Compound & Space group & System & experiment & Functional & Remark & Result \\
\hline
CrNbN2 & No. 166 & - & - & MACE-MPA-0 (machine-learned potential) & - & cell volume per atom 9.7 Å³/atom \\
CdS & P-6m2 & - & - & r2SCAN+rVV10 & - & relative energy vs. the wurtzite polymorph 270.6 meV/atom \\
TaMoAs2Cl2 & Cm & -1.2% uniaxial strain along [001] & - & PBE+D3(BJ) & - & lattice parameter a 12.29 Å; unit-cell edge length b 3.260 Å; lattice parameter c 5.662 Å; density 7.503 g cm⁻³; average distance from each atom to its closest neighbor 2.468 Å; smallest first-neighbour distance of chlorine 2.429 Å \\
zinc blende ZnS & No. 216 & (001)-plane biaxial strain: +1% & unstrained ZnS (F-43m): highest zone-centre phonon = 276.9 cm⁻¹ (inelastic neutron scattering at room temperature) & DFT (LDA) & without LO-TO splitting & top zone-centre optical mode 290 cm^-1 \\
oldhamite (CaS) & - & - & volume = 23.03 Å³/atom (diffraction) & DFT (LDA) & - & cell volume per atom 21.6 Å³/atom \\
Zr2NS & No. 123 & - & - & MS2 & doubtful: it includes the strain energy of another functional's geometry & ΔHf -1.33 eV/atom \\
BaSrTi2O6 & No. 160 & (0001)-plane biaxial strain: +2% & BaSrTi2O6 (alloy, Pm-3m): smallest direct gap = 3.96 eV (film, optical transmittance) & PBEsol+U & - & calculated Eg (direct) 2.504 eV \\
Na3FeO4 & No. 31 & (001)-plane biaxial strain: +0.8% & - & mBJ & - & total magnetic moment per atom 0.38 μB/atom \\
Cd4Hg2SeS5 & P3m1 & +3% biaxial strain in the (11-20) plane & - & Stillinger-Weber (force field) & - & cell volume per atom 26.4 Å³/atom \\
Sn2GeSi5 & No. 156 & - & - & r2SCAN+rVV10 & - & calculated VBM–CBM gap 0.00 eV \\
AlBNP & No. 156 & - & - & rev-vdW-DF2 & - & ΔHf -0.12 eV/atom \\
SnAsBr & P3m1 & - & - & r2SCAN+rVV10 & - & ΔHf -0.33 eV/atom \\
CuAu-ordered GaAlN2 & - & - & - & DFT-r2SCAN & doubtful: it includes the strain energy of another functional's geometry & relative total energy (Cm phase taken as zero) 10.64 meV/atom \\
Si3Ge2Sn & P3m1 & +2% uniaxial strain along [1-100] & - & PET-MAD-S 1.6 (machine-learned potential) & - & cell volume per atom 23.4 Å³/atom \\
PdAu2In3 & No. 160 & (0001)-plane biaxial strain: +1.5% & - & DFT-PBE & - & N(E) within ~0.2 eV of EF 0.411 states/eV per atom; mean in-plane stress σ∥ (positive = tensile) 1.350 GPa \\
InSbPAs & Pmm2 & - & - & DFT-PBEsol & - & cell volume per atom 22.3 Å³/atom \\
Si4Ge3C & No. 215 & (001)-plane biaxial strain: -3% & - & PET-MAD-S 1.6 (machine-learned potential) & - & strain energy 18.52 meV/atom; mean in-plane stress σ∥ (positive = tensile) -5.596 GPa \\
MgCuO2 & No. 99 & - & - & revTPSS & doubtful: it includes the strain energy of another functional's geometry & ΔHf -1.31 eV/atom \\
ZrHfO4 & No. 123 & at a pressure of 15 GPa & - & MACE-MPA-0 (machine-learned potential) & without LO-TO splitting & top zone-centre optical mode 707 cm^-1 \\
Mg4SnSiO8 & No. 10 & - & - & DFT-PBE & - & calculated VBM–CBM gap 3.41 eV \\
Ta3VC2N2 & P3m1 & - & - & DFT-PBEsol & - & calculated VBM–CBM gap 0.00 eV \\
MoCr6Co & P-6m2 & - & - & MACE-MPA-0 (machine-learned potential) & - & cell volume per atom 12.2 Å³/atom \\
O1-NiO2 & No. 164 & (0001)-plane biaxial strain: -0.5% & - & PBE+D3(BJ) & - & strain energy 0.727 meV/atom; mean in-plane stress σ∥ (positive = tensile) -1.974 GPa \\
tetragonal KNbO3 & - & uniaxial [110] strain of -1.5% & - & WC & - & electron effective mass m* 0.38 mₑ \\